DFT results

crystal	symmetry	case	theory	average volume per atom [Å³/atom]	measured
praseodymium zirconate pyrochlore	-	-	r2SCAN meta-GGA	14.2	-
V3O5	P2/c	-	HSE06 hybrid DFT	10.2	volume 10.24 Å³/atom (diffraction)
Hg7Cd24ZnSe32	P-43m	-	r²SCAN+rVV10	28.3	-
Ho2O2Se	P-3m1	-	r2SCAN meta-GGA	16.9	volume 16.98 Å³/atom (diffraction)
Sr6In2O	Fm-3m	-	r²SCAN+rVV10	33.0	-
BaHf4N6	P2_1/m	-	r2SCAN meta-GGA	15.2	-
NaNiAsO4	R-3	-	r2SCAN meta-GGA	13.3	-
ErMn2Ge2	I4/mmm	-	vdW-DF-cx	16.0	-
Ga3O3(AsO4)	R3m	-	r2SCAN meta-GGA	11.6	-
Nd4CuTe3	Cmmm	-	r2SCAN meta-GGA	30.9	-
Zn2BeTe3	Cc	-	r²SCAN+rVV10	26.1	-
AlAsO3 (aluminum arsenite)	Pnma	-	r2SCAN meta-GGA	9.9	-
elpasolite Cs2LiLuCl6	-	-	r2SCAN meta-GGA	28.2	-
Pu2Cu7	Cmcm	-	r2SCAN meta-GGA	15.3	-
SrNi5As3	Cmcm	-	r2SCAN meta-GGA	14.9	-
SrCa6O(PO4)4	R-3m	-	r2SCAN meta-GGA	12.8	-
K2(ClO4)Cl	P4/nmm	-	r2SCAN meta-GGA	22.6	K2(ClO4)Cl (Cmcm): volume 18.07 Å³/atom (293 K, diffraction)
linnaeite (tricobalt tetrasulfide)	-	-	r2SCAN meta-GGA	15.1	volume 14.91 Å³/atom (diffraction)
stannite Cu2HgSnTe4	-	-	r2SCAN meta-GGA	30.2	-
AgTa2Te4	C2/m	spin-restricted	HSE06 hybrid DFT	26.7	-
SiTe (silicon monotelluride)	R3m	-	r²SCAN+rVV10	24.8	-
Bi3AuSe2	I4/mmm	spin-restricted	r²SCAN+rVV10	27.6	-
VCr2C2	Cmcm	spin-restricted	r²SCAN+rVV10	9.1	VCr2C2 (Cmcm): volume 9.27 Å³/atom (diffraction)
WMn2B	Cmcm	-	r²SCAN+rVV10	10.7	-